First-principles data

compound, symmetry, method, remark, result, experiment
Ba2Nd2Cu2Ti2O11, "P4/mmm, no. 123", r2SCAN and HSE06, has imaginary modes, ion-clamped dielectric constant 4.98; refractive index 2.23; birefringence Δn 0.121; reflectivity below the band gap 0.145; high-frequency polarizability α∞ 32.9 Å³ per formula unit; frequency of the highest polar LO mode 765 cm-1, -
SrYCuSe3, "Cmcm, no. 63", DFT (r2SCAN), -, ion-clamped dielectric constant 6.69; lattice contribution to the permittivity ε_latt 8.50; refractive index 2.59; birefringence Δn 0.175; reflectivity below the band gap 0.196; high-frequency polarizability α∞ 23.0 Å³ per formula unit, -
rubidium tetrafluoroferrate(III), "Pbcm, no. 57", r2SCAN+U and HSE06, -, ion-clamped dielectric constant 2.31; lattice contribution to the permittivity ε_latt 6.09; refractive index 1.52; birefringence Δn 0.008; reflectivity below the band gap 0.043; high-frequency polarizability α∞ 6.66 Å³ per formula unit, -
Ca2Mg2As3, "C2/m, no. 12", hybrid DFT (HSE06), -, ion-clamped dielectric constant 8.51; refractive index 2.92; birefringence Δn 0.220; reflectivity below the band gap 0.239; high-frequency polarizability α∞ 28.3 Å³ per formula unit, -
Cu2MgSiTe3S, Cm, r2SCAN and r2SCAN+rVV10, -, ion-clamped dielectric constant 8.49; lattice contribution to the permittivity ε_latt 1.91; refractive index 2.91; birefringence Δn 0.201; reflectivity below the band gap 0.239; high-frequency polarizability α∞ 33.9 Å³ per formula unit, -
Tm6ReO12, "R-3, no. 148", hybrid DFT (HSE06), -, ion-clamped dielectric constant 4.17; refractive index 2.04; birefringence Δn 0.059; reflectivity below the band gap 0.117; high-frequency polarizability α∞ 29.8 Å³ per formula unit, -
LiHoO2, "P21/c, no. 14", hybrid DFT (HSE06), -, ion-clamped dielectric constant 3.31; refractive index 1.82; birefringence Δn 0.026; reflectivity below the band gap 0.084; high-frequency polarizability α∞ 5.27 Å³ per formula unit, -
AgMg2InS4, "Cm, no. 8", DFT (r2SCAN), -, ion-clamped dielectric constant 4.96; lattice contribution to the permittivity ε_latt 3.27; refractive index 2.23; birefringence Δn 0.019; reflectivity below the band gap 0.145; high-frequency polarizability α∞ 25.6 Å³ per formula unit, -
strontium metavanadate, "C222, no. 21", hybrid DFT (HSE06), -, ion-clamped dielectric constant 3.48; refractive index 1.86; birefringence Δn 0.080; reflectivity below the band gap 0.091; high-frequency polarizability α∞ 14.0 Å³ per formula unit, -
KNd2NbO6, "C2/m, no. 12", hybrid DFT (HSE06), -, ion-clamped dielectric constant 3.67; refractive index 1.92; birefringence Δn 0.033; reflectivity below the band gap 0.099; high-frequency polarizability α∞ 17.0 Å³ per formula unit, -
La(SO4)Cl, "P21/c, no. 14", hybrid DFT (HSE06), -, ion-clamped dielectric constant 3.02; refractive index 1.74; birefringence Δn 0.027; reflectivity below the band gap 0.073; high-frequency polarizability α∞ 10.6 Å³ per formula unit, -
BiGaHfO5, "C2/c, no. 15", hybrid DFT (HSE06), -, ion-clamped dielectric constant 4.61; refractive index 2.15; birefringence Δn 0.137; reflectivity below the band gap 0.133; high-frequency polarizability α∞ 14.2 Å³ per formula unit, -
melilite-type Na2ZnV2O7, -, DFT (r2SCAN), has imaginary modes, ion-clamped dielectric constant 3.06; refractive index 1.75; birefringence Δn 0.160; reflectivity below the band gap 0.074; high-frequency polarizability α∞ 16.8 Å³ per formula unit; frequency of the highest polar LO mode 995 cm-1, -
βII-lithium zinc silicate, -, DFT (r2SCAN), -, ion-clamped dielectric constant 2.86; lattice contribution to the permittivity ε_latt 3.35; refractive index 1.69; birefringence Δn 0.067; reflectivity below the band gap 0.066; high-frequency polarizability α∞ 7.36 Å³ per formula unit, -
NH4V3O7, P-1, hybrid DFT (HSE06), -, ion-clamped dielectric constant 4.38; refractive index 2.09; birefringence Δn 0.322; reflectivity below the band gap 0.125; high-frequency polarizability α∞ 18.3 Å³ per formula unit, -
CdZn4Se5, P3m1, hybrid DFT (HSE06), -, ion-clamped dielectric constant 6.01; refractive index 2.45; birefringence Δn 0.038; reflectivity below the band gap 0.177; high-frequency polarizability α∞ 35.7 Å³ per formula unit, -
MgZr4O9, C2/m, DFT (r2SCAN), -, ion-clamped dielectric constant 4.47; lattice contribution to the permittivity ε_latt 13.3; refractive index 2.11; birefringence Δn 0.133; reflectivity below the band gap 0.128; high-frequency polarizability α∞ 21.1 Å³ per formula unit, -
LaAu5S4, "P-1, no. 2", hybrid DFT (HSE06), -, ion-clamped dielectric constant 7.94; refractive index 2.82; birefringence Δn 0.199; reflectivity below the band gap 0.227; high-frequency polarizability α∞ 39.2 Å³ per formula unit, -
Ba4Lu6O13, "Iba2, no. 45", hybrid DFT (HSE06), -, ion-clamped dielectric constant 3.66; refractive index 1.91; birefringence Δn 0.022; reflectivity below the band gap 0.098; high-frequency polarizability α∞ 42.7 Å³ per formula unit, -
MgW2O6, "Pmn21, no. 31", hybrid DFT (HSE06), -, ion-clamped dielectric constant 9.46; refractive index 3.08; birefringence Δn 0.256; reflectivity below the band gap 0.259; high-frequency polarizability α∞ 18.3 Å³ per formula unit, -
NiGeTaO6, P42nm, hybrid DFT (HSE06), -, ion-clamped dielectric constant 5.75; refractive index 2.40; birefringence Δn 0.230; reflectivity below the band gap 0.169; high-frequency polarizability α∞ 13.5 Å³ per formula unit, -
YbTaO4, C2/c, r2SCAN and HSE06, -, ion-clamped dielectric constant 4.19; lattice contribution to the permittivity ε_latt 14.0; refractive index 2.05; birefringence Δn 0.109; reflectivity below the band gap 0.118; high-frequency polarizability α∞ 8.77 Å³ per formula unit, -
Zn2MoO4(SeO3), "P21, no. 4", DFT (r2SCAN), -, ion-clamped dielectric constant 3.57; lattice contribution to the permittivity ε_latt 5.11; refractive index 1.89; birefringence Δn 0.033; reflectivity below the band gap 0.095; high-frequency polarizability α∞ 16.8 Å³ per formula unit, -
BaCa2WN4, "Pmn21, no. 31", hybrid DFT (HSE06), -, ion-clamped dielectric constant 4.56; refractive index 2.14; birefringence Δn 0.043; reflectivity below the band gap 0.131; high-frequency polarizability α∞ 19.1 Å³ per formula unit, -
CaB12H12, C2/c, DFT (r2SCAN), -, ion-clamped dielectric constant 3.08; lattice contribution to the permittivity ε_latt 2.54; refractive index 1.75; birefringence Δn 0.029; reflectivity below the band gap 0.075; high-frequency polarizability α∞ 22.6 Å³ per formula unit, -
Sr2MgSb2, Cmc21, hybrid DFT (HSE06), -, ion-clamped dielectric constant 8.24; refractive index 2.87; birefringence Δn 0.065; reflectivity below the band gap 0.234; high-frequency polarizability α∞ 28.5 Å³ per formula unit, -
tungsten diselenide, "P-6m2, no. 187", r2SCAN and r2SCAN+rVV10, -, ion-clamped dielectric constant 11.6; lattice contribution to the permittivity ε_latt 0.12; refractive index 3.40; birefringence Δn 1.312; reflectivity below the band gap 0.298; high-frequency polarizability α∞ 11.6 Å³ per formula unit, "WSe2 (P63/mmc): refractive index 4.5; WSe2 (layered, uniaxial, P63/mmc): size of the birefringence 1.34 (at 1550 nm, optically negative, spectroscopic ellipsometry)"
K5CuSb2, R-3m, hybrid DFT (HSE06), -, ion-clamped dielectric constant 5.74; refractive index 2.39; birefringence Δn 0.355; reflectivity below the band gap 0.169; high-frequency polarizability α∞ 40.8 Å³ per formula unit, -
CaPdF4, "I4/mcm, no. 140", hybrid DFT (HSE06), -, ion-clamped dielectric constant 2.54; refractive index 1.59; birefringence Δn 0.059; reflectivity below the band gap 0.053; high-frequency polarizability α∞ 6.53 Å³ per formula unit, -
weberite-type Dy3TaO7, "C2221, no. 20", DFT (r2SCAN), -, ion-clamped dielectric constant 4.23; lattice contribution to the permittivity ε_latt 17.7; refractive index 2.06; birefringence Δn 0.044; reflectivity below the band gap 0.119; high-frequency polarizability α∞ 18.0 Å³ per formula unit, -
β-LiUO2(AsO4), "P-1, no. 2", hybrid DFT (HSE06), -, ion-clamped dielectric constant 2.99; refractive index 1.73; birefringence Δn 0.100; reflectivity below the band gap 0.071; high-frequency polarizability α∞ 12.4 Å³ per formula unit, -
wurtzite silicon carbide, -, hybrid DFT (HSE06), -, ion-clamped dielectric constant 6.44; refractive index 2.54; birefringence Δn 0.061; reflectivity below the band gap 0.189; high-frequency polarizability α∞ 3.18 Å³ per formula unit, "electronic permittivity 6.51 (in the basal plane, long-wavelength limit of Cauchy fit to measured indices), refractive index 2.6686 (2H, at 500 nm); SiC (6-layer polytype, P63mc): size of the birefringence 0.043 (at 589 nm, Thibault's sodium-light value)"